Calculated properties

LiAgIn2S4 in I-42m, #121 / r2SCAN shifted to the HSE06 gap / long-wavelength index of refraction: 2.29 / high-frequency dielectric constant: 5.26 / real part of the complex refractive index at 589 nm: 2.50 / Δn(λ → ∞): 0.036 / refractive-index anisotropy at 589 nm: 0.006 / photon energy at which the direct absorption coefficient reaches 1 μm⁻¹: 2.18 eV
MgIn2F4 in C2/c, #15 / r2SCAN shifted to the HSE06 gap / long-wavelength index of refraction: 2.15 / high-frequency dielectric constant: 4.60 / real part of the complex refractive index at 589 nm: 2.43 / Δn(λ → ∞): 0.355 / refractive-index anisotropy at 589 nm: 0.689 / photon energy at which the direct absorption coefficient reaches 1 μm⁻¹: 2.30 eV
Na6BrCl5 in C2/m, #12 / r2SCAN shifted to the HSE06 gap / long-wavelength index of refraction: 1.60 / high-frequency dielectric constant: 2.57 / real part of the complex refractive index at 589 nm: 1.62 / Δn(λ → ∞): 0.000 / refractive-index anisotropy at 589 nm: 0.000 / Abbe number Vd: 46
Rb2(O2)Br in C2/m, #12 / r2SCAN+rVV10 shifted to the HSE06 gap / long-wavelength index of refraction: 1.53 / high-frequency dielectric constant: 2.35 / real part of the complex refractive index at 589 nm: 1.55 / Δn(λ → ∞): 0.087 / refractive-index anisotropy at 589 nm: 0.092 / Abbe number Vd: 48
SrSnN2 in I-42d, #122 / r2SCAN shifted to the HSE06 gap / long-wavelength index of refraction: 2.35 / high-frequency dielectric constant: 5.54 / real part of the complex refractive index at 589 nm: 2.54 / Δn(λ → ∞): 0.098 / refractive-index anisotropy at 589 nm: 0.028 / photon energy at which the direct absorption coefficient reaches 1 μm⁻¹: 2.23 eV
C2H7FeO8P in P21/c / r2SCAN+U+rVV10 shifted to the HSE06 gap / long-wavelength index of refraction: 1.67 / high-frequency dielectric constant: 2.78 / real part of the complex refractive index at 589 nm: 1.69 / Δn(λ → ∞): 0.137 / refractive-index anisotropy at 589 nm: 0.143 / Abbe number Vd: 54
Cs2RbK3H6 in C2/m, #12 / r2SCAN+rVV10 shifted to the HSE06 gap / long-wavelength index of refraction: 1.65 / high-frequency dielectric constant: 2.72 / real part of the complex refractive index at 589 nm: 1.70 / Δn(λ → ∞): 0.003 / refractive-index anisotropy at 589 nm: 0.003 / Abbe number Vd: 16
CaH2P4O12 in P21/c / r2SCAN shifted to the HSE06 gap / long-wavelength index of refraction: 1.53 / high-frequency dielectric constant: 2.34 / real part of the complex refractive index at 589 nm: 1.54 / Δn(λ → ∞): 0.046 / refractive-index anisotropy at 589 nm: 0.047 / Abbe number Vd: 84
Cu5ScS4 in Immm / r2SCAN shifted to the HSE06 gap / long-wavelength index of refraction: 3.09 / high-frequency dielectric constant: 9.55 / real part of the complex refractive index at 589 nm: 3.50 / Δn(λ → ∞): 0.202 / refractive-index anisotropy at 589 nm: 0.418 / photon energy at which the direct absorption coefficient reaches 1 μm⁻¹: 1.68 eV
C12H16O5 in P-1, #2 / r2SCAN+rVV10 shifted to the HSE06 gap / long-wavelength index of refraction: 1.66 / high-frequency dielectric constant: 2.77 / real part of the complex refractive index at 589 nm: 1.69 / Δn(λ → ∞): 0.203 / refractive-index anisotropy at 589 nm: 0.224 / Abbe number Vd: 36
Sr4Ta2O9 in Pbcn, #60 / r2SCAN shifted to the HSE06 gap / long-wavelength index of refraction: 1.88 / high-frequency dielectric constant: 3.53 / real part of the complex refractive index at 589 nm: 1.91 / Δn(λ → ∞): 0.074 / refractive-index anisotropy at 589 nm: 0.079 / Abbe number Vd: 42
Li3AsO4·8H2O in P1, #1 / r2SCAN+rVV10 shifted to the HSE06 gap / long-wavelength index of refraction: 1.49 / high-frequency dielectric constant: 2.23 / real part of the complex refractive index at 589 nm: 1.50 / Δn(λ → ∞): 0.008 / refractive-index anisotropy at 589 nm: 0.008 / Abbe number Vd: 70
CsSc2Cl7 in P21/m / r2SCAN+rVV10 shifted to the HSE06 gap / long-wavelength index of refraction: 1.79 / high-frequency dielectric constant: 3.19 / real part of the complex refractive index at 589 nm: 1.82 / Δn(λ → ∞): 0.071 / refractive-index anisotropy at 589 nm: 0.081 / Abbe number Vd: 31
Cs2TlAsBr6 in Fm-3m, #225 / r2SCAN+rVV10 shifted to the HSE06 gap / long-wavelength index of refraction: 2.45 / high-frequency dielectric constant: 6.02 / real part of the complex refractive index at 589 nm: 2.90 / photon energy at which the direct absorption coefficient reaches 1 μm⁻¹: 1.31 eV / computed blueshift of the absorption onset from the bandgap: 0.03 eV / photon energy at which the direct absorption coefficient reaches 10 μm⁻¹: 2.15 eV
Ba2PrWO6 in C2/m, #12 / r2SCAN+U shifted to the HSE06 gap / long-wavelength index of refraction: 2.19 / high-frequency dielectric constant: 4.82 / real part of the complex refractive index at 589 nm: 2.33 / Δn(λ → ∞): 0.043 / refractive-index anisotropy at 589 nm: 0.144 / photon energy at which the direct absorption coefficient reaches 1 μm⁻¹: 2.46 eV
Rb3K2IO6 in C2/m / r2SCAN shifted to the HSE06 gap / long-wavelength index of refraction: 1.69 / high-frequency dielectric constant: 2.86 / real part of the complex refractive index at 589 nm: 1.72 / Δn(λ → ∞): 0.016 / refractive-index anisotropy at 589 nm: 0.018 / Abbe number Vd: 38
Li6ZnI8 in Fm-3m, #225 / r2SCAN+rVV10 shifted to the HSE06 gap / long-wavelength index of refraction: 2.06 / high-frequency dielectric constant: 4.25 / real part of the complex refractive index at 589 nm: 2.13 / Abbe number Vd: 21 / photon energy at which the direct absorption coefficient reaches 1 μm⁻¹: 3.20 eV / computed blueshift of the absorption onset from the bandgap: 0.11 eV
cobalt niobate in P42/mnm, #136 / r2SCAN+U shifted to the HSE06 gap / long-wavelength index of refraction: 2.38 / high-frequency dielectric constant: 5.67 / real part of the complex refractive index at 589 nm: 2.51 / Δn(λ → ∞): 0.069 / refractive-index anisotropy at 589 nm: 0.059 / Abbe number Vd: 14
TbBiI6 in C2, #5 / r2SCAN+rVV10 shifted to the HSE06 gap / long-wavelength index of refraction: 2.32 / high-frequency dielectric constant: 5.38 / real part of the complex refractive index at 589 nm: 2.49 / Δn(λ → ∞): 0.046 / refractive-index anisotropy at 589 nm: 0.065 / Abbe number Vd: 10
BaCo(AsO4)2 in R-3, #148 / r2SCAN+U shifted to the HSE06 gap / long-wavelength index of refraction: 2.11 / high-frequency dielectric constant: 4.43 / real part of the complex refractive index at 589 nm: 2.25 / Δn(λ → ∞): 0.030 / refractive-index anisotropy at 589 nm: 0.036 / Abbe number Vd: 7.7
rhombohedral BiI3 in R-3 / r2SCAN shifted to the HSE06 gap with spin–orbit coupling / long-wavelength index of refraction: 2.80 / high-frequency dielectric constant: 7.82 / real part of the complex refractive index at 589 nm: 3.68 / Δn(λ → ∞): 0.099 / refractive-index anisotropy at 589 nm: 0.390 / photon energy at which the direct absorption coefficient reaches 1 μm⁻¹: 1.89 eV [measured: refractive index 3.13 (single crystal, at 1000 nm), electronic permittivity 6.4 (along c), size of the birefringence 0.22 (single crystal, at 1200 nm, 295 K, uniaxial negative)]
Y2Co(SO4)2(TeO3)2 in P-1, #2 / r2SCAN+U shifted to the HSE06 gap / long-wavelength index of refraction: 1.82 / high-frequency dielectric constant: 3.29 / real part of the complex refractive index at 589 nm: 1.84 / Δn(λ → ∞): 0.084 / refractive-index anisotropy at 589 nm: 0.093 / Abbe number Vd: 43
C12H16ClN3O2S in P-1, #2 / r2SCAN+rVV10 shifted to the HSE06 gap / long-wavelength index of refraction: 1.79 / high-frequency dielectric constant: 3.21 / real part of the complex refractive index at 589 nm: 1.85 / Δn(λ → ∞): 0.416 / refractive-index anisotropy at 589 nm: 0.490 / Abbe number Vd: 20
RbIn(SO4)2 in C2/m, #12 / r2SCAN shifted to the HSE06 gap / long-wavelength index of refraction: 1.57 / high-frequency dielectric constant: 2.46 / real part of the complex refractive index at 589 nm: 1.58 / Δn(λ → ∞): 0.025 / refractive-index anisotropy at 589 nm: 0.027 / Abbe number Vd: 72